First-principles data

Formula, Space group, System, Method, Remark, Result, experiment
In6P3AsSb2, P3m1, -1% uniaxial deformation along [1-100], SG4, without LO-TO splitting, maximum zone-center phonon frequency (no LO-TO splitting) 314 cm-1, -
MoRu2, Cmcm, -, HISS+SOC, -, mean atomic volume 13.8 A^3/atom, -
ZrTaTi2Si4, Pm, -, WC, -, density of states within about 0.2 eV of the Fermi energy 0.462 states/eV per atom, -
HfTi2ZrO8, Imm2, -, hybrid DFT (HSE06), -, computed smallest valence-to-conduction band gap at the same k-point 4.165 eV, -
MoAs2, C2/m, starting from the C2 structure, DFT-PBEsol, without LO-TO splitting, maximum zone-center phonon frequency (no LO-TO splitting) 309 cm-1, -
LiNaHgF6, P312, -, DFT-PBEsol, -, formation energy -1.71 eV/atom, -
Ti5Ir, P4/mmm, -, PET-OMat-S (machine-learned potential), without LO-TO splitting, maximum zone-center phonon frequency (no LO-TO splitting) 307 cm-1, -
BaSrGa4, F-43m, -, r²SCAN+D3(BJ), -, computed bandgap 0.00 eV, -
LuSc4, I4/mmm, -, DFT-PBEsol, -, K_0 52 GPa, -
Zn3In2O6, R3m, -, DFT (r2SCAN), -, mean atomic volume 12.7 A^3/atom, -
Ag4SrSb2, R-3m, -, hybrid DFT (HSE06), -, formation energy -0.39 eV/atom, -
Ba3S2Se, P-3m1, -, PET-OMat-S (machine-learned potential), -, "single-crystal elastic constant C44 29.15 GPa; Hill-averaged Poisson ratio 0.257; speed of sound (longitudinal, polycrystalline) 3.987 km s⁻¹; polycrystalline transverse sound velocity 2.282 km s⁻¹; Debye temperature Θ_D from the average sound velocity 231.1 K", -
AgCuAu2, Pmm2, -, r²SCAN+rVV10, -, formation energy -0.01 eV/atom, -
MgTe, P4/nmm, -, HLE17, -, computed smallest valence-to-conduction band gap at the same k-point 2.588 eV, MgTe (F-43m): band gap = 3.5 eV (quoted in the Experimental column of Table 1)
IrZn6, Fm-3m, -, DFT-PBEsol, -, intrinsic resistivity at 300 K 31.0 uOhm cm, -
CsRbBi2S4, C2, -, DSH, -, computed bandgap 3.35 eV, -